| compound | symmetry | case | experiment | functional | remark | result |
|---|---|---|---|---|---|---|
| cubic molybdenum | Pm-3n | (001)-oriented surface, thickness t = 8.1 Å | - | r²SCAN | - | ⟨dNN⟩ 2.490 Å; film thickness measured between the outermost atomic centers 7.165 Å; minimum atomic pair distance r_min 2.310 Å |
| ScAgSnS3 | Cmcm | (010) surface, 6.8 Å film | - | r²SCAN | doubtful: it includes the strain energy of another functional's geometry | specific surface energy 0.18 J/m2 |
| triclinic ordered Hf0.75Zr0.25S0.75Se1.25 | P1 | Se-site Br (BrSe) (site 1 of 5), 1 of 10 replaced | - | B3LYP | doubtful | net magnetic moment of the simulation cell (spin only) 0.499 Bohr magnetons; maximum spin magnetic moment on a single atom 0.088 Bohr magnetons |
| monoclinic ordered PtS0.5SeTe0.5 | P21 | two-dimensional crystal, 1-layer slab | - | HSE12+SOC | - | calculated Eg^dir 2.729 eV |
| CuAu-type NiPt | - | Pt-site Ti (TiPt), 1 of 16 replaced | - | PBEsol | - | DOS within ~0.4 eV of EF 1.489 states/eV per atom; DOS spin polarization near EF -25.93 %; net magnetic moment of the simulation cell (spin only) 11.5 Bohr magnetons; maximum spin magnetic moment on a single atom 0.564 Bohr magnetons |
| hexagonal WCoGe | P-62m | (10-10)-oriented surface, thickness t = 15.6 Å | - | HSE06 | - | DOS within ~0.2 eV of EF 0.299 states/eV per atom; DOS spin polarization near EF 13.90 %; maximum spin magnetic moment on a single atom 1.886 Bohr magnetons |
| rhombohedral Y4PtZn2Al | R-3m | (11-20)-oriented surface, thickness t = 5.0 Å | - | r²SCAN | - | WF 3.18 eV |
| cubic ScHfCuGa | F-43m | - | - | HSE06 | - | DOS within ~0.4 eV of EF 0.423 states/eV per atom; DOS spin polarization near EF -5.98 %; maximum spin magnetic moment on a single atom 0.300 Bohr magnetons |
| rhombohedral rubidium calcium chloride | R3c | neutral Rb-site vacancy (VRb), 30-atom supercell | - | HSE06 | - | calculated largest gap near EF 6.509 eV; calculated energy gap between occupied and unoccupied states 0.000 eV; net magnetic moment of the simulation cell (spin only) 1 Bohr magnetons; maximum spin magnetic moment on a single atom 0.172 Bohr magnetons |
| rhombohedral CaZnAsCl | R-3m | two-dimensional crystal, 1-layer slab | - | HSEsol | - | IP 5.29 eV |
| triclinic SbAlTe3 | P-1 | - | - | SCAN+rVV10 | - | calculated energy gap 0.00 eV |
| tetragonal MnAu4Ag | P4/mmm | - | - | LDA (VWN) | not the ground state | DOS within ~0.2 eV of EF 0.406 states/eV per atom; DOS spin polarization near EF -23.51 %; maximum spin magnetic moment on a single atom 3.908 Bohr magnetons |
| hexagonal Mg14ZrNi | P-6m2 | neutral Mg-site vacancy (VMg) (next to 10 Mg and 2 Zr), 32-atom supercell | - | HSE06 | - | DOS within ~0.4 eV of EF 0.382 states/eV per atom |
| tetragonal Sc2Zr2BiAs | I4mm | neutral Bi-site vacancy (VBi), 30-atom supercell | - | r²SCAN | - | mean outward relaxation of the nearest neighbours around the defect -0.092 Å; maximum host-atom displacement 0.180 Å |
| tetragonal LaRuIrP2 | P4/nmm | (100)-oriented surface, thickness t = 4.2 Å | - | PBEsol | doubtful | DOS within ~0.2 eV of EF 0.784 states/eV per atom |
| RbTlS | R3m | neutral H interstitial, 36-atom cell, from the pure elements | - | r2SCAN+D3(BJ) | - | formation enthalpy 1.46 eV |
| monoclinic TaAlB | C2/c | - | - | r²SCAN | - | a-axis length 3.308 Å; lattice constant b 14.57 Å; unit-cell edge length c 3.098 Å |
| orthorhombic Hf2TaTiO8 | C222 | - | - | r²SCAN | - | total magnetic moment per atom 0.08 Bohr magnetons per atom |
| tetragonal germanium disulfide | I-42d | - | a = 5.48, c = 9.143 Å (diffraction) | PBEsol | - | a-axis length 5.594 Å; unit-cell edge length c 9.001 Å |
| orthorhombic ordered Cd0.2Hg0.8S0.2Te0.8 | Imm2 | (100)-oriented surface, thickness t = 4.5 Å | - | HSE06 | - | IP 5.65 eV |
| HfAl2Ga | F222 | - | - | LAK | - | reflectance R at λ = 589 nm 46.40 %; index of refraction n for 589 nm light 4.330; index of refraction n for 193 nm light 1.101; imaginary refractive index (193 nm) 2.764 |
| tetragonal Ni2ZrGe2 | P4/nmm | (100)-oriented surface, thickness t = 7.6 Å | - | PBEsol | - | DOS within ~0.2 eV of EF 0.740 states/eV per atom |
| purple plague (AuAl2) | Fm-3m | (311)-oriented surface, thickness t = 12.7 Å | - | HSE06 | doubtful: it includes the strain energy of another functional's geometry | specific surface energy 1.63 J/m2 |
| cubic Mg3Tb | Fm-3m | - | - | PBEsol | doubtful | DOS within ~0.2 eV of EF 2.090 states/eV per atom; mean carrier speed at the Fermi energy 1.289 10⁵ m/s; DOS spin polarization near EF -79.00 % |
| hexagonal ScNbC2 | P63/mmc | Sc-site W (WSc), 1 of 8 replaced | - | HSE06 | - | DOS within ~0.4 eV of EF 0.268 states/eV per atom |
| monoclinic La3Pt4ZnCd3 | Cm | - | - | PBEsol | - | cell volume per atom 21.7 Å^3/atom |
| Ni2InGa2 | - | film with its surfaces parallel to the (10-10) planes, ≈11-Å-thick layer with the outermost Ga substituted by Al, indices in the ordered crystal's lattice basis | - | HSE06 | - | calculated energy gap 0.00 eV |
| monoclinic Sc5Ir6Sn | C2/m | - | - | AM05 | - | DOS within ~0.4 eV of EF 0.331 states/eV per atom |
| tetragonal Y2PtAl | P4/mmm | (110)-oriented surface, thickness t = 10.0 Å | - | PBEsol | - | specific surface energy 1.26 J/m2 |
| orthorhombic Sc3GaO | Cmcm | (110)-oriented surface, thickness t = 9.5 Å | - | HSE06 | - | DOS within ~0.2 eV of EF 0.488 states/eV per atom |
| trigonal Nb4VC2N3 | P3m1 | neutral N-site vacancy (v_N) (site 3 of 3), 40-atom supercell | - | HSE06 | - | DOS within ~0.4 eV of EF 0.359 states/eV per atom |
| tetragonal La2Ag3Zn4In | P-4m2 | neutral La-on-Ag antisite (LaAg) (4-fold site), 30-atom supercell | - | r2SCAN+SOC | - | DOS within ~0.4 eV of EF 0.632 states/eV per atom |